We ran SevenNet-0 (machine-learned potential) on AlGa2P2Sb (space group P3m1, trigonal) and found that its volume is 23.2 Å³/atom.
When Pd (space group Fm-3m) (-1% biaxial strain in the (001) plane) is calculated with PW91, the volume is 15.2 Å³/atom. As measured, unstrained Pd (Fm-3m) has a volume of 14.71 Å³/atom (diffraction).
When CInTa2 (space group P63/mmc, hexagonal) is calculated with revPBE, the D(E) averaged from about 0.2 eV below to about 0.2 eV above EF is 0.419 states/eV per atom.
When Sc2MoN2O2 (space group P-6m2) is calculated with RPBE, the D(E) averaged from about 0.2 eV below to about 0.2 eV above EF is 0.395 states/eV per atom.
We ran DFT-r2SCAN on HfSiO4 (space group C2) and found that its calculated direct gap Eg,dir is 5.325 eV.
When HfO2Sr (space group R3m, rhombohedral) is calculated with vdW-DF-C09 (remark: doubtful), the harmonic average of the effective mass of holes over crystal directions is 1.612 m_0.
We ran DFT-PBEsol on Li4NbCu3O8 (space group C2/m) (+1.5% biaxial strain in the (001) plane) and found that its d_max from O to its first coordination shell is 2.188 Å and its εzz (z normal to the (001) plane) is -0.849 %.
When SD-Li2NO2P is calculated with DFT-PBEsol (remark: without LO-TO splitting), the highest Γ-point phonon frequency is 1088 cm^-1.
We ran PET-OMat-S (machine-learned potential) on PtNi4Zn5 (space group C2/m) and found that its Hill shear modulus is 57.62 GPa and its aggregate Young's modulus Y (VRH) is 153.5 GPa.
We ran SevenNet-0 (machine-learned potential) on ordered Sn0.3Ge0.3Si0.4 (space group Imm2, orthorhombic) and found that its Debye temperature ΘD from the average sound velocity is 231.7 K.
We ran DFT-PBEsol on W2MoO9 (space group Cmmm) (-4.5% biaxial strain in the (001) plane, other dimensions held) and found that its total energy per atom referenced to zero strain is 97.36 meV atom⁻¹ and its avg. in-plane stress (+ = tension) is -24.59 GPa.
We ran DFT-PBE on CuAu-ordered Ga2SbAs (space group P-4m2) (+0.5% biaxial strain in the (001) plane) and found that its lattice parameter a is 4.256 Å, its c lattice constant is 5.958 Å, its D_calc is 5.171 g/cc, its mean distance to the closest neighbouring atom is 2.570 Å, its shortest As–X distance (X in the first shell) is 2.541 Å and its d_max from As to its first coordination shell is 2.541 Å.
We ran PET-OMAD-S (machine-learned potential) on MoO12S3 (space group R-3, rhombohedral) and found that its K0 is 86 GPa.
We ran MACE-MPA-0 (machine-learned potential) on antiperovskite BPbSc3 and found that its K0 is 64 GPa.
We ran MACE-MPA-0 (machine-learned potential) on Mo2Fe2NiSi4 (space group P3m1) and found that its formation energy from the elements is -0.13 eV atom⁻¹.
When K2O6SbTa (space group Fm-3m, cubic) is calculated with DFT-PBE, the volume is 13.0 Å³/atom.
When BiLuO3 (space group P3m1) is calculated with DFT-r2SCAN, the CBM effective mass is 0.41 m_0.
When Ga2Se2Te (space group R-3m, rhombohedral) is calculated with PBE+D3(BJ), the formation energy from the elements is -0.36 eV atom⁻¹.
We ran DFT-PBEsol on MoRh (space group R-3m, rhombohedral) ((0001)-plane biaxial strain: +1%) and found that its εzz (z normal to the (0001) plane) is -0.542 %.
We ran DFT (LDA) on Hf2TiSiO8 (space group I-4m2) (+2% biaxial strain in the (001) plane, other dimensions held) and found that its calculated Eg is 3.75 eV.
We ran DFT-PBEsol on GeNbSiTi (space group Pmmm, orthorhombic) and found that its d_max from Ge to its first coordination shell is 3.008 Å.
When AlNO4 (space group P3221, trigonal) is calculated with DFT-PBEsol, the volume is 9.8 Å³/atom.
When ordered In0.5Ga0.5AlO3 (space group R3, rhombohedral) (under uniaxial strain of -1% in the [0001] direction) is calculated with DFT-r2SCAN, the mean lateral strain ε_lat is 0.211 %.
We ran DFT (LDA) on ScInN2 (space group P4/mmm) (remark: doubtful) and found that its mean electronic dielectric constant ε∞ is 10.93.
We ran DFT-PBEsol on TiTaAl6 (space group Cmmm) and found that its lattice parameter a is 5.401 Å, its b lattice parameter is 8.549 Å, its c lattice constant is 5.403 Å, its D_calc is 5.201 g/cc, its mean distance to the closest neighbouring atom is 2.696 Å and its shortest Ti–X distance (X in the first shell) is 2.700 Å.
When Ge5Si7 (space group P3m1) (-1.5% biaxial strain in the (10-10) plane, other dimensions held) is calculated with Tersoff (force field), the total energy per atom referenced to zero strain is 6.549 meV atom⁻¹ and the avg. in-plane stress (+ = tension) is -3.433 GPa.
We ran DFT (LDA) on ordered CsSnBr1.5I1.5 (space group Pmmm, orthorhombic) ((001)-plane biaxial strain: +0.75%) (remark: doubtful) and found that its total energy per atom referenced to zero strain is 0.864 meV atom⁻¹.
When BrCdHgP (space group Pmm2, orthorhombic) (2 GPa) is calculated with SevenNet-l3i5 (machine-learned potential) (remark: doubtful: it relaxed to a cell whose proportions differ from the given one's by over 8%), the volume is 29.4 Å³/atom.
We ran DFT-PBEsol on Al3As2P (space group Cmc21, orthorhombic) and found that its d_max from P to its first coordination shell is 2.384 Å.
We ran PBE+U on FeGe5O14Sr3 (space group C2, monoclinic) and found that its largest atomic spin magnetic moment is 3.740 μB.
When beta-Sn (space group I41/amd) (+1% biaxial strain in the (110) plane) is calculated with GFN1-xTB (tight binding), the total energy per atom referenced to zero strain is 2.570 meV atom⁻¹ and the avg. in-plane stress (+ = tension) is 1.905 GPa.
When cubic BaZrO3 (space group Pm-3m) (at 8 GPa, started as P4mm) is calculated with DFT-PBEsol, the lattice parameter a is 4.129 Å, the D_calc is 6.524 g/cc, the mean distance to the closest neighbouring atom is 2.235 Å and the shortest interatomic distance involving Zr is 2.064 Å. Experiment gives BaZrO3 (cubic perovskite, Pm-3m) at ambient pressure a = 4.193 Å. Experiment gives BaZrO3 (cubic, Pm-3m) at ambient pressure a density of 6.26 g/cm³ (theoretical (X-ray) density).